DFT results

According to r2SCANh, rhombohedral KIO3 has an optical dielectric constant of 3.21.
At the RPBE level, alunite (KAl3(SO4)2(OH)6) shows a longitudinal elastic wave velocity of 5.57 km/s, a transverse elastic wave velocity of 3.54 km/s and a ΘD of 495 K.
At the vdW-DF3-opt2 level, 211 MAX phase Ta2AlC shows a unit-cell parameter a of 3.081 Å and a c of 13.882 Å. When it is measured, a = 3.079, c = 13.854 Å (polycrystal, experiment).
At the r2SCAN level, Pb2O3 (lead oxide) [P2_1/c, No. 14] shows an enthalpy of formation of -1.1 eV per atom. When it is measured, the formation enthalpy is -491.7 kJ/mol (298 K).